Simulation summary

Formula; Symmetry; Case; Method; Remark; Result; measured
Hf3TiSSe7; -; free-standing 2D crystal, ε_biax = +1% in plane; LAK; -; IP 5.9 eV; -
orthorhombic Sn6S5Se; Amm2; -; rev-vdW-DF2; -; theoretical electronic band gap 0.2 eV; -
trigonal SiGe; P3m1; at 4 gigapascals; rev-vdW-DF2; -; minimum optical phonon frequency ω_min at the Γ point (imaginary modes negative) 51.61 cm⁻¹; -
cubic Mo3Fe3N; Fd-3m; uniaxial [110] strain of -3%; r²SCAN+rVV10; not the ground state; "density of electronic states g(E) within roughly 0.4 eV on either side of the Fermi level 0.727 states/eV per atom; spin polarization P close to the Fermi level -0.90 %; highest spin magnetic moment among all atomic sites 2.524 μB"; -
barium monoferrite (BaFe2S4); -; uniaxial [100] strain of +2%; LDA; -; magnetization M 0.0 μB/atom; -
monoclinic Au2SnS3; Cc; -; GGA-PBE; doubtful; hole effective mass (harmonic mean over directions) 1.053 m0; -
HfW2TiO8; Pmmm; -0.8% biaxial strain in the (010) plane; r²SCAN; -; "d_max from O to its first coordination shell 2.041 angstrom; (010) out-of-plane strain 0.340 %"; -
cubic Cs4ZnCl6; Im-3m; uniaxial [001] strain of -1.5%; GGA-PBEsol; -; volume 40 Å3/atom; -
InB4AlN6; P3m1; -; GGA-PBEsol; -; "D_calc 4.658 g/cm3; average nearest-neighbour interatomic distance 1.628 angstrom; lattice parameter a 2.787 angstrom; c lattice constant 14.26 angstrom; average distance from the B site to its 4 nearest neighbors 1.654 angstrom"; -
delafossite AgTaN2; R-3m; +1% isotropic strain within the (11-20) plane; GGA-PBE; -; electron effective mass m* 0.34 m0; -
monoclinic NaLi3Ni4O8; C2/m; -; PBE+U; -; "lattice parameter a 10.11 angstrom; length of lattice vector b 5.866 angstrom; c lattice constant 5.928 angstrom; conventional-cell β 125.1 degrees"; -
tetragonal LaNbSe4; P-4m2; -; GGA-PBE; doubtful: it includes the strain energy of another functional's geometry; ΔEf -1.0 eV atom⁻¹; -
hexagonal La2MoN2O2; P-6m2; at 10 gigapascals; LAK; -; "density of electronic states g(E) within roughly 0.2 eV on either side of the Fermi level 0.122 states/eV per atom; highest spin magnetic moment among all atomic sites 1.223 μB"; -
orthorhombic HfSiO4; Cmmm; uniaxial [001] strain of -0.75%; GGA-PBE; -; minimum optical phonon frequency ω_min at the Γ point (imaginary modes negative) 151.6 cm⁻¹; -
CsCl-type TiRu; -; -; SevenNet-l3i5 (machine-learned potential); -; "polycrystalline longitudinal sound velocity 6.262 km s⁻¹; vt (polycrystal) 2.829 km s⁻¹; elastic-constant Debye temperature TD 388.0 K"; -
cubic ScZn3B; Pm-3m; -; SCAN; -; theoretical electronic band gap 0.0 eV; -
monoclinic Co2Ru2GeSi3; Pm; -; GGA-PBEsol; -; magnetization M 0.1 μB/atom; -
cubic Mg7V; Fm-3m; -; r²SCAN; not the ground state; "density of electronic states g(E) within roughly 0.2 eV on either side of the Fermi level 0.627 states/eV per atom; spin polarization P close to the Fermi level 20.05 %; highest spin magnetic moment among all atomic sites 2.812 μB"; -
orthorhombic GaAl2As3; Imm2; -; LDA; -; volume 22 Å3/atom; -
rhombohedral HfZr4CN4; R3m; -; GGA-PBE; -; "lattice parameter a 3.262 angstrom; c lattice constant 39.87 angstrom; D_calc 8.292 g/cm3; average nearest-neighbour interatomic distance 2.285 angstrom; shortest bond length from Hf to its first coordination sphere 2.260 angstrom; d_max from Hf to its first coordination shell 2.263 angstrom"; -
zinc-blende InAs; -; uniaxial ε_[111] = +1.5%, ε⊥ = 0; GGA-PBE; -; "E_strained − E_unstrained 1.867 meV per atom; axial stress under uniaxial loading (tensile positive) 1.337 GPa"; -
C54-TiSi2; -; biaxially strained by -2.4% in the (010) plane, cell otherwise fixed; GGA-PBE; -; "electronic density of states at the Fermi level N(EF) 0.367 states/eV per atom; E_strained − E_unstrained 24.61 meV per atom; direction-averaged in-plane stress σip (positive for tension) -12.07 GPa"; -
hexagonal RbVBr3; P6_3/mmc; -; GGA-PBE; -; volume 32 Å3/atom; volume 29.85 Å³/atom (diffraction)
CaGa2Se4; I-4; -; PW91; -; elastic-constant Debye temperature TD 192.2 K; -